First-principles data

Task: estimate the optB88-vdW result for Ga2Te5 (I4/m).
Answer: theoretical minimum vertical band gap 1.016 eV
Experiment gives Ga2Te5 (I4/m) a smallest direct gap of 1.36 eV (film, optical absorption corrected for scattering).

Q: What does r²SCAN give for La$_2$Zr$_2$O$_7$ pyrochlore?
A: The theoretical minimum vertical band gap is 4.526 eV.

Task: estimate the r²SCAN result for orthorhombic KAgO$_2$ (Pmmm) (-2% biaxial strain parallel to (001)).
Answer: theoretical minimum vertical band gap 1.494 eV

Q: What does HSE give for tetragonal YZnAsO (P4/nmm)?
A: The theoretical minimum vertical band gap is 1.851 eV and the hole effective mass m$_h$* harmonically averaged over directions is 0.354 m_0.
As measured, it has a band gap of 1.9 eV (optical).

Task: estimate the r²SCAN result for triclinic C$_{18}$H$_{10}$S$_4$ (P$\bar{1}$).
Answer: theoretical minimum vertical band gap 1.222 eV

Q: What does GGA-PBEsol give for n = 2 Ruddlesden–Popper Ba$_3$Hf$_2$S$_7$ (+2.4% [110]/[001] shear strain)?
A: The theoretical minimum vertical band gap is 0.778 eV.

Q: What does HSE06+D3(BJ) give for monoclinic SbCl$_5$ (P2$_1$/c) (at 4 GPa)?
A: The theoretical minimum vertical band gap is 2.921 eV and the hole effective mass m$_h$* harmonically averaged over directions is 2.176 m_0.

Task: estimate the HSE06+D3(BJ) result for rhombohedral Zr$_3$Se$_5$Te (R3).
Answer: theoretical minimum vertical band gap 1.514 eV

Task: estimate the QSGW result for ZrSi3O8 (Cmmm).
Answer: theoretical minimum vertical band gap 6.389 eV

Q: What does r²SCAN+rVV10 give for hexagonal MoSe$_2$ (P$\bar{6}$m2) (at 2 GPa)?
A: The theoretical minimum vertical band gap is 1.547 eV.
When MoSe2 (2H, P63/mmc) at ambient pressure is measured, the smallest direct gap is 1.69 eV (single crystal, 77 K, A exciton series limit, E perpendicular to c, exciton absorption series).

Task: estimate the LDA result for triclinic C$_7$H$_7$ClO$_4$ (P$\bar{1}$) (+3% biaxial strain parallel to (010)).
Answer: theoretical minimum vertical band gap 2.804 eV

Q: What does TASK give for YTeF (P63/mmc)?
A: The theoretical minimum vertical band gap is 2.009 eV.

Task: estimate the HSE result for tetragonal ZnLuAlSe$_4$ (I$\bar{4}$) (at 1 GPa).
Answer: theoretical minimum vertical band gap 2.940 eV and median photon energy hν for optical transitions 5.791 eV

Task: estimate the HSE result for orthorhombic Pb$_3$SnS$_4$ (Cmmm) (in the Pb$_3$SnSe$_4$ lattice).
Answer: theoretical minimum vertical band gap 0.793 eV

Q: What does HSE give for monoclinic Sr$_2$SiTeSe$_3$ (P2$_1$/m)?
A: The theoretical minimum vertical band gap is 2.481 eV.

Task: estimate the HSE result for Na2ZnSiSe4 (I-4).
Answer: theoretical minimum vertical band gap 3.328 eV and hole effective mass m$_h$* harmonically averaged over directions 0.579 m_0